Ta₂NiMo₆ (C2/m, No. 12) by PBEsol → enthalpy of formation 0.04 eV atom⁻¹
hafnium triselenide (P2₁/m, No. 11), -3% biaxial strain in the (001) plane by TASK → median photon energy hν for optical transitions 4.762 eV
In2B3N4As (Imm2), +4.5% biaxial strain in the (001) plane, other dimensions held by LDA (remark: doubtful: the k-mesh, or the interpolation on it, may be too coarse) → average DOS within approximately ±0.2 eV of the Fermi level 0.242 states/eV per atom
Ti₇Mo₆ (R-3m, No. 166), +1.5% biaxial strain in the (0001) plane, other dimensions held by EAM (force field) → strain energy 6.419 meV per atom, average of the two in-plane principal stresses (tension taken as positive) 3.715 GPa
Nb₂SSeTe₂ (P3m1, No. 156) by HSE06 → theoretical band gap 0.00 eV
PdPt3Ge8 (Pm-3m), on the lattice of PdPt3Sn8 by PBEsol+SOC → theoretical band gap 0.00 eV
C₆H₄N₂O₄ (P2₁/c, No. 14), at 4.5 GPa by rVV10 → electron band mass 2.71 mₑ
Bi₂ScS₄Cl (C2/m, No. 12) by HSE06 → theoretical smallest direct gap 2.890 eV
HfRhCoGa (F-43m) by PBEsol → enthalpy of formation -0.67 eV atom⁻¹
Cd3Zn3S2Se4 (Cm) by r²SCAN → mean atomic volume 24.6 Å3/atom
RbRhS₂ (R3m, No. 160), on the lattice of CsRhS2 by vdW-DF3-opt1 → theoretical smallest direct gap 1.082 eV
InGaP2 (P3m1), -3% biaxial strain in the (0001) plane by HSE06@PBE → theoretical band gap 1.54 eV [experimental value: unstrained InGaP2 (alloy, F-43m): band gap = 1.9 eV (295 K)]
tantalum(V) nitride (Cmcm, No. 63), +1.5% uniaxial strain along [100] by PET-OMAD-S (machine-learned potential) → mean atomic volume 12.7 Å3/atom [experimental value: unstrained Ta3N5 (Cmcm): volume = 12.73 Å³/atom (diffraction)]
C15 ZrCo₂ by MACE-MPA-0 (machine-learned potential) → K_0 167 GPa [experimental value: bulk modulus = 153 GPa]
CoNi (Pm-3m, No. 221) by PBEsol → cell parameter a 2.769 Å, density ρ 9.197 g/cc, average nearest-neighbour interatomic distance 2.398 Å
FeRuAu₂O₈ (I-4, No. 82) by r²SCAN → mean atomic volume 12.3 Å3/atom
Fe₃CoPdIr (P3m1, No. 156) by PBEsol → average DOS within approximately ±0.2 eV of the Fermi level 1.113 states/eV per atom, spin polarisation near the Fermi level -0.56 %, maximum site-projected spin moment 2.669 μ_B, orbital magnetic moment of the most magnetic element 0.099 μ_B, Voigt–Reuss–Hill shear modulus 33.99 GPa, Young's modulus (Voigt–Reuss–Hill average) 96.46 GPa
BeCu₂GeSe₄ (Ama2, No. 40) by r2SCAN-L → average DOS within approximately ±0.4 eV of the Fermi level 0.372 states/eV per atom
Ti2S3 (R-3) by BEEF-vdW → average DOS within approximately ±0.2 eV of the Fermi level 0.654 states/eV per atom
Mg₂PdCu₃ (R-3m, No. 166), on the lattice of Mg2NiCu3 by r²SCAN → average nearest-neighbour interatomic distance 2.571 Å, mean bond length between the Pd site and its 6 nearest neighbours 2.455 Å
wolframite-type magnesium tungstate, -0.5% biaxial strain in the (001) plane by PBEsol → mean atomic volume 10.9 Å3/atom [experimental value: unstrained MgWO4 (P2/c): volume = 11.00 Å³/atom (diffraction)]
ZrGeO4 (I-4m2) by r²SCAN → elastic tensor component C33 271.6 GPa, elastic tensor component C44 43.70 GPa, Poisson's ratio (Voigt–Reuss–Hill average) 0.359, longitudinal acoustic velocity (polycrystalline average) 7.253 km/s, v_t (polycrystal) 3.406 km/s, θ_D from the mean sound velocity 493.1 K
AlGaS2Se (Cm) by PBEsol → θ_D from the mean sound velocity 284.3 K
NaCu₃S₂ (R-3m, No. 166) by r²SCAN → theoretical band gap 0.00 eV